Crystal & Symmetry & System & experimental value & Functional & Remark & Result \\
\hline
AlSc2InN4 & I4/mmm & - & - & PBE & - & conduction-band effective mass 0.31 m_0 \\
Co$_{3}$Fe$_{2}$Ni$_{3}$ & P$\bar{4}$m2, No. 115 & biaxial ε$_{∥}$ = +2.25%, (001) plane & - & r2SCAN & - & mean density of states in a window of roughly ±0.2 eV centred on E$_{F}$ 0.613 states/eV per atom; spin polarization near E$_{F}$ -59.74 %; maximum atom-resolved spin moment 2.994 Bohr magnetons \\
S$_{5}$Se$_{3}$Sn$_{4}$ & Cm, No. 8 & +3% uniaxial deformation along [010] & unstrained SnS1.25Se0.75 (alloy, P-3m1): optical gap 1.71 eV (300 K, piezoreflectance) & LDA & - & calculated band-gap energy 0.42 eV \\
InScN2 & P3m1 & - & - & PBE & - & calculated band-gap energy 1.58 eV \\
CuAu-I ordered GaInAs2 & P-4m2 & -1% biaxial strain in the (001) plane & - & LDA & without LO-TO splitting & maximum zone-center phonon frequency (no LO-TO splitting) 249 cm⁻¹ \\
Lu$_{2}$Mg$_{9}$Sc & P$\bar{3}$m1, No. 164 & - & - & PBEsol+SOC & - & mean density of states in a window of roughly ±0.4 eV centred on E$_{F}$ 0.806 states/eV per atom \\
MoSSe & P-6m2 & -0.75% biaxial strain in the (0001) plane & - & PBE+D3(BJ) & - & a 3.185 angstrom; unit cell dimension c 12.42 angstrom; density ρ 6.299 g cm⁻³; mean nearest-neighbour distance 2.459 angstrom; shortest center-to-vertex distance in the S coordination polyhedron 2.408 angstrom; first-shell S bond distance (max.) 2.408 angstrom \\
AlInS$_{3}$ & R$\bar{3}$, No. 148 & - & - & PBEsol & - & stiffness matrix element C13 54.11 GPa; stiffness matrix element C33 144.0 GPa; stiffness matrix element C44 28.08 GPa; Hill-averaged Poisson ratio 0.324; longitudinal wave velocity of the polycrystalline aggregate 5.812 km s⁻¹; polycrystalline shear wave velocity 2.968 km s⁻¹ \\
AlAs$_{3}$Ga$_{3}$Sb & Amm2, No. 38 & - & - & r2SCAN & - & ΔE$_{f}$ -0.41 eV/atom \\
HfN$_{4}$NbZr$_{2}$ & R3m, No. 160 & - & - & PBEsol & - & mean density of states in a window of roughly ±0.2 eV centred on E$_{F}$ 0.365 states/eV per atom \\
Re2S2SeTe & P3m1 & - & - & LDA & - & ΔE$_{f}$ -0.21 eV/atom \\
SiTe2 & - & sheet & - & LDA & - & mean density of states in a window of roughly ±0.2 eV centred on E$_{F}$ 0.441 states/eV per atom \\
SSe$_{3}$VW & P3m1, No. 156 & - & - & LDA & doubtful: it includes the strain energy of another functional's geometry & ΔE$_{f}$ -0.74 eV/atom \\
CuO$_{2}$Sn & P4mm, No. 99 & - & - & rev-vdW-DF2 & - & lowest zone-center optical phonon frequency (negative if imaginary) 150.3 cm⁻¹ \\
As$_{3}$BiIn$_{3}$P & Amm2, No. 38 & - & - & LDA & - & mean density of states in a window of roughly ±0.2 eV centred on E$_{F}$ 0.250 states/eV per atom \\
OSW & Cmmm, No. 65 & +2% uniaxial deformation along [100] & - & PBE & - & mean density of states in a window of roughly ±0.2 eV centred on E$_{F}$ 0.325 states/eV per atom; E$_{strained}$ − E$_{unstrained}$ 6.654 meV/atom; uniaxial stress (tension positive) 7.388 GPa \\
Br$_{2}$NbSe$_{2}$ & C2/m, No. 12 & biaxial ε$_{∥}$ = +2.4%, (001) plane & - & LDA & - & conduction-band effective mass 0.52 m_0 \\
RbMnTe2 & I-4m2 & +3% biaxial strain in the (001) plane, other dimensions held & - & PET-OMat-S (machine-learned potential) & - & E$_{strained}$ − E$_{unstrained}$ 8.050 meV/atom; average in-plane stress (σ$_{xx}$ + σ$_{yy}$)/2 (tensile > 0) 1.158 GPa \\
Ba$_{4}$O$_{10}$PtTi$_{2}$ & Cmce, No. 64 & +3% uniaxial deformation along [010] & - & r2SCAN & - & E$_{strained}$ − E$_{unstrained}$ 4.603 meV/atom; uniaxial stress (tension positive) 3.174 GPa \\
Ni$_{5}$SiZn$_{4}$ & P4/mmm, No. 123 & - & - & PBEsol & - & calculated band-gap energy 0.00 eV \\
D022 Al$_{3}$Ta & I4/mmm, No. 139 & - & volume 15.75 Å³/atom (293 K, diffraction) & PET-MAD-S 1.6 (machine-learned potential) & - & volume 15.6 Å³ per atom \\
S$_{2}$Zr & - & sheet, in-plane ε$_{xx}$ = ε$_{yy}$ = +2% & - & PBEsol & without LO-TO splitting & maximum zone-center phonon frequency (no LO-TO splitting) 327 cm⁻¹ \\
Zn8Se7Te & R3m & +1.5% uniaxial strain along [0001] & - & PET-OMat-S (machine-learned potential) & - & volume 24.6 Å³ per atom \\
AlAsPTl & Cc, No. 9 & - & - & PBEsol & - & mean distance between the thallium site and the 4 closest atoms 2.642 angstrom \\
Cd$_{4}$O$_{5}$Zn & I4/mmm, No. 139 & - & - & PBE & - & ΔE$_{f}$ -1.01 eV/atom \\
RhCo & P3m1 & - & - & PBEsol & - & bare c-axis plasma frequency ω$_{p}$,c 4.358 eV; bulk resistivity × MFP, directional mean 6.189 10⁻¹⁶ Ω m²; basal-plane resistivity scaling figure of merit (ρ$_{0λ}$) 5.254 10⁻¹⁶ Ω m²; ρλ along the c-axis 9.604 10⁻¹⁶ Ω m² \\
Mn2PI & P3m1 & - & - & rev-vdW-DF2 & not the ground state & mean density of states in a window of roughly ±0.2 eV centred on E$_{F}$ 1.140 states/eV per atom; ⟨v$_{F}$⟩ 1.429 10⁵ m/s; spin polarization near E$_{F}$ -68.33 %; maximum atom-resolved spin moment 4.102 Bohr magnetons \\
Pd$_{2}$Si & P6$_{3}$/mmc, No. 194 & at 1.5 GPa & - & r2SCAN & - & change in cell volume -0.833 % \\
GeSi$_{4}$Sn$_{3}$ & Cm, No. 8 & - & - & PET-MAD-S 1.6 (machine-learned potential) & - & ΔE$_{f}$ 0.15 eV/atom \\
TaZr2CGe2 & P3m1 & - & - & PBEsol & - & mean density of states in a window of roughly ±0.2 eV centred on E$_{F}$ 0.738 states/eV per atom \\
H$_{4}$VZr & C2/m, No. 12 & lattice parameters set to ZrTiH$_{4}$ values & - & PBE & - & DOS(E$_{F}$) 0.451 states/eV per atom; maximum atom-resolved spin moment 1.087 Bohr magnetons \\
cubic perovskite O$_{3}$PbTi & - & - & - & GW (G₀W₀@PBE) & - & calculated band-gap energy 3.04 eV \\